{"compound": "zinc-blende gallium monophosphide", "system": "-3% biaxial strain parallel to (111)", "method": "GW (G0W0@PBEsol)", "calculated band gap [eV]": 1.74, "measured": "unstrained GaP (zinc blende, F-43m): band gap 2.26 eV (indirect)"}
{"compound": "pyrite-type ruthenium diselenide", "method": "HSE03", "calculated band gap [eV]": 0.86, "measured": "optical gap 1.0 eV (pyrite, polycrystal)"}
{"compound": "cubic boron monoarsenide", "space_group": "F-43m, #216", "method": "GLLB-SC", "calculated band gap [eV]": 1.73, "measured": "band gap 1.82 eV (cubic (zinc blende), single crystal, 300 K, UV-visible absorption)"}
{"compound": "β-elemental tin", "space_group": "I4_1/amd, #141", "system": "+1.6% biaxial strain parallel to (001)", "method": "PBEsol", "calculated band gap [eV]": 0.00, "measured": "unstrained Sn (I41/amd): band gap 0 eV (a metal, no gap)"}
{"compound": "ScPd2Al intermetallic", "space_group": "Fm-3m, #225", "system": "with the lattice vectors of ScPd2Sn", "method": "LDA", "calculated band gap [eV]": 0.00}
{"compound": "macedonite (lead(II) titanate)", "system": "-2% biaxial strain parallel to (001)", "method": "LAK", "calculated band gap [eV]": 2.41}
{"compound": "hafnium titanium carbide Hf2TiC3", "space_group": "P-3m1, #164", "system": "with the lattice vectors of Ta2TiC3", "method": "PBEsol", "calculated band gap [eV]": 0.00}
{"compound": "rock-salt potassium bromide", "method": "GW (G0W0@LDA)", "calculated band gap [eV]": 7.00, "measured": "band gap 7.4 eV (rock salt, mostly low-temperature values)"}
{"compound": "zinc-blende AlAs", "space_group": "F-43m", "system": "-1.5% biaxial strain in the (001) plane", "method": "HSE06", "calculated band gap [eV]": 2.08, "measured": "unstrained AlAs (zincblende, F-43m): band gap 2.15 eV (300 K, indirect)"}
{"compound": "C54 titanium disilicide", "system": "-0.75% strain applied along the [010] axis", "method": "WC", "calculated band gap [eV]": 0.00, "measured": "unstrained TiSi2 (Fddd): band gap 0 eV (a metal, no gap)"}
{"compound": "CaF2", "space_group": "Fm-3m", "system": "+4.5% biaxial strain in the (001) plane", "method": "PBE", "calculated band gap [eV]": 6.69, "measured": "unstrained CaF2 (Fm-3m): band gap 11.92 eV"}
{"compound": "scandium lithium germanide ScLiGe", "space_group": "P6_3mc, #186", "method": "LDA", "calculated band gap [eV]": 0.00}
{"compound": "ordered BeSe0.5S0.5", "space_group": "P-4m2, #115", "method": "GW (G0W0@PBE)", "calculated band gap [eV]": 3.69}
{"compound": "antifluorite Na2S", "space_group": "Fm-3m", "system": "-1% biaxial strain in the (001) plane", "method": "GW (G0W0@PBEsol)", "calculated band gap [eV]": 4.27}
{"compound": "zinc-blende indium monophosphide", "system": "-1.2% strain applied along the [111] axis", "method": "PBEsol", "calculated band gap [eV]": 0.53, "measured": "unstrained InP (zincblende, F-43m): band gap 1.34 eV (300 K)"}
{"compound": "InGaSb2", "space_group": "P4/mmm", "method": "PBEsol", "calculated band gap [eV]": 0.00, "measured": "Ga0.5In0.5Sb (alloy, F-43m): band gap 0.43 eV"}